Calculated properties

| compound | space group | case | method | remark | bulk modulus K [GPa] | observed |
|---|---|---|---|---|---|---|
| cubic gold | Fm-3m, no. 225 | - | optB88-vdW | - | 142 | bulk modulus 173 GPa |
| gadolinium gallium garnet (GGG) | - | - | DFT-HSE06 | - | 171 | bulk modulus 171 GPa (garnet) |
| alpha-moly disilicide | I4/mmm, no. 139 | - | AM05 | - | 226 | bulk modulus 191.8 GPa (tetragonal, sample density 5.991 g/cm3, about 96% dense) |
| wurtzite cadmium(II) selenide | - | - | DFT-PBEsol | - | 52 | bulk modulus 55 GPa |
| terbium iron garnet (TbIG) | - | - | HSE06+D3 | - | 175 | - |
| m-zirconium(IV) oxide | - | - | revTPSS | - | 161 | bulk modulus 187 GPa (single crystal, average of single-crystal elastic constants from Brillouin scattering) |
| cubic palladium monohydride | Fm-3m, no. 225 | - | OFR2 | - | 197 | bulk modulus 147 GPa (X-ray diffraction to 100 GPa) |
| aragonite-type strontium carbonate | - | - | PET-OMat, Reuss's bound at 300 K, on a structure that the potential relaxed and DFT didn't | - | 49 | bulk modulus 59 GPa (strontianite (aragonite type), single crystal, 298 K, adiabatic, from single-crystal stiffnesses, Brillouin spectroscopy) |
| monoclinic manganese(II) metasilicate | P21/c, no. 14 | - | LAK | - | 80 | bulk modulus 102 GPa (clinopyroxene P21/c) |
| Cr2AlC MAX phase | P63/mmc | - | vdW-DF-cx | - | 186 | bulk modulus 166 GPa (compression in a diamond-anvil cell) |
| eitelite Na2MgC2O6 | - | - | r²SCAN, Reuss's bound, as under hydrostatic pressure | - | 76 | bulk modulus 71.1 GPa (single crystal, synchrotron single-crystal XRD in a diamond-anvil cell to 13.7 GPa) |
| NaCl-type ytterbium(II) selenide | - | - | optB86b-vdW | - | 58 | bulk modulus 61 GPa |
| perovskite calcium metastannate | - | - | optB88-vdW | - | 150 | bulk modulus 167.2 GPa (powder, ultrasonic interferometry) |
| MgO | Fm-3m | - | r²SCAN+D3 | - | 172 | bulk modulus 162 GPa (halite) |
| triclinic cupric tungstate | - | - | B3LYP | - | 82 | bulk modulus 139 GPa (triclinic cuproscheelite, high-pressure powder x-ray diffraction) |
| AuIn2 | Fm-3m | - | LAK | - | 41 | - |
| beryl (Be3Al2Si6O18) | - | - | B3LYP | - | 180 | bulk modulus 170 GPa (beryl, single crystal, isothermal, single-crystal XRD compression) |
| C14 Cr2Ti | - | - | revTPSS | - | 216 | bulk modulus 159 GPa (C14) |
| 1T-vanadium(IV) selenide | - | - | rev-vdW-DF2, Reuss's bound, as under hydrostatic pressure | - | 36 | bulk modulus 46.5 GPa (1T trigonal, 300 K, high-pressure powder x-ray diffraction) |
| hcp elemental cadmium | P63/mmc, no. 194 | - | HSEsol, Reuss's bound, as under hydrostatic pressure | - | 54 | bulk modulus 46.7 GPa (298 K, isothermal) |
| cubic thallium monochloride | Pm-3m, no. 221 | on the r2SCAN+rVV10 structure | AFQMC, under hydrostatic pressure | in a supercell of 4 atoms, carried to the infinite crystal by the RPA | 29 | bulk modulus 23.6 GPa (cubic, single crystal, 293 K, from single-crystal elastic constants) |
| orthorhombic CuSe3Br | Pmna, no. 53 | - | HSEsol | - | 22 | - |
| KAl3(SO4)2(OH)6 | R-3m | - | optB86b-vdW | - | 66 | - |
| eulytite (bismuth orthosilicate) | - | - | optB86b-vdW | - | 68 | - |